First-principles data

formula	symmetry	system	lab value	method	remark	result
Sr₂HfNbO₆	P4/mmm, No. 123	-	-	LAK	doubtful: it includes the strain energy of another functional's geometry	heat of formation -3.37 eV atom⁻¹
Al4TeSe2S	P3m1	+1.5% biaxial strain in the (0001) plane	-	GW (G0W0 from PBE)	-	calculated bandgap energy 1.80 eV
L10 NiFe	-	-	volume 11.49 Å³/atom (diffraction)	DFT-PBEsol	-	average volume per atom 10.8 Å³ per atom
Sb2S3	R-3m	+2.4% biaxial strain in the (0001) plane, other dimensions held	unstrained Sb2S3 (Pnma): smallest direct gap 1.72 eV (single crystal, optical absorption)	PBE+D3(BJ)	-	calculated Eg^dir 0.266 eV
CoCu₃Al₈	C2, No. 5	-	-	MACE-MPA-0 (machine-learned potential)	-	arithmetic mean of the Voigt and Reuss shear moduli 39.93 GPa; isotropic Young's modulus in the Voigt–Reuss–Hill (VRH) scheme 106.9 GPa; ν_VRH 0.339; aggregate compressional wave velocity VP 6.087 km/s; polycrystalline transverse sound velocity 3.005 km/s; Debye characteristic temperature from elastic data 411.3 K
Pb₃Ge₃WO₁₂	R3, No. 146	+1% biaxial strain in the (0001) plane	-	DFT-PBEsol	-	average volume per atom 17.3 Å³ per atom
RuCuAl	F-43m, No. 216	+1.5% biaxial strain in the (111) plane	-	DFT-PBE	without LO-TO splitting	maximum zone-center phonon frequency (no LO-TO splitting) 273 cm⁻¹
In₂AlP₃	P-3m1, No. 164	P3m1 order with 33% unlike pairs	-	PET-OMAD-S (machine-learned potential)	-	heat of formation -0.12 eV atom⁻¹
HfZrO4	P21/c	-	-	DFT-PBEsol	-	heat of formation -3.48 eV atom⁻¹
AlZrTaC3	C2/m	-	-	SevenNet-0 (machine-learned potential)	-	heat of formation -0.44 eV atom⁻¹
CuBS2	I-42d	+1.2% biaxial strain in the (001) plane	-	DFT (LDA)	-	hole effective mass (harmonic mean over directions) 0.593 m_0
MgCdCl₄	-	two-dimensional crystal	-	DFT-PBEsol	-	calculated bandgap energy 4.22 eV
Bi2TeSe	P3m1	-	-	MACE-MPA-0+D3(BJ) (machine-learned potential)	-	heat of formation -0.30 eV atom⁻¹
CuSiO₃	Pmn2₁, No. 31	-	CuSiO3 (R-3): volume 15.50 Å³/atom (diffraction)	DFT (LDA)	-	average volume per atom 11.5 Å³ per atom
Co₂Ag₂AlP	P3m1, No. 156	-	-	DFT-PBE	-	theoretical density 7.395 g/cm^3; mean NN distance 2.354 Å; a 3.948 Å; unit-cell parameter c 6.514 Å; average distance from the P site to its 4 nearest neighbors 2.257 Å
SiGe₅N₈	Pm, No. 6	+0.75% biaxial strain in the (001) plane	-	DFT-PBEsol	-	strain-induced change in total energy 1.437 meV per atom; mean biaxial stress (tension positive) 2.681 GPa
Pb₆Se₅Te	P3m1, No. 156	-	-	DFT-PBE	-	average volume per atom 37.9 Å³ per atom
Nb4AlTe8	F-43m	+1.5% biaxial strain in the (111) plane	-	optB88-vdW	-	density of states within about 0.4 eV of the Fermi energy 0.579 states/eV per atom; strain-induced change in total energy 1.389 meV per atom; mean biaxial stress (tension positive) 1.160 GPa
NbW₆	C2/m, No. 12	+3% biaxial strain in the (001) plane	-	GFN1-xTB (tight binding)	-	average volume per atom 17.5 Å³ per atom
Sn9Si7	Pm	-	-	PET-MAD-S 1.6 (machine-learned potential)	-	arithmetic mean of the Voigt and Reuss shear moduli 28.63 GPa; isotropic Young's modulus in the Voigt–Reuss–Hill (VRH) scheme 73.07 GPa
BaY₂Zr	P-6m2, No. 187	-	-	DFT-PBE	-	density of states within about 0.2 eV of the Fermi energy 1.345 states/eV per atom
Al8P3As5	Pm	-	-	GFN1-xTB (tight binding)	-	Debye characteristic temperature from elastic data 369.5 K
In4PAs3	Cm	-	-	DFT-PBE	-	theoretical density 5.151 g/cm^3; mean NN distance 2.632 Å; a 14.38 Å; b-axis lattice constant 4.337 Å; unit-cell parameter c 7.507 Å; lattice angle β of the conventional cell 100.1 degrees
TaNbGa₆	P4/mmm, No. 123	+1.5% biaxial strain in the (001) plane	-	DFT-r2SCAN	-	density of states within about 0.2 eV of the Fermi energy 0.139 states/eV per atom; strain-induced change in total energy 6.750 meV per atom; mean biaxial stress (tension positive) 4.680 GPa